Simulation summary

Task: estimate the PBEsol result for Fr₂TlInI₃Br (Pm).
Answer: mean electronic relative permittivity 4.165 and long-wavelength refractive index (mean over directions) 2.041

Task: estimate the M11-L result for GaAlB₂N₄ (R3m).
Answer: hole mass (harmonic mean over directions) 0.678 m_e

Task: estimate the PBEsol result for calcite LuBO₃ (R-3c).
Answer: volume 11.2 Å³ per atom
Experiment gives LuBO3 (R-3c) a volume of 11.31 Å³/atom (diffraction).

Task: estimate the r2SCAN result for CsK₃H₄S₄ (R3m).
Answer: mean electronic relative permittivity 2.703, long-wavelength refractive index (mean over directions) 1.644 and birefringence (extraordinary less ordinary index) -0.066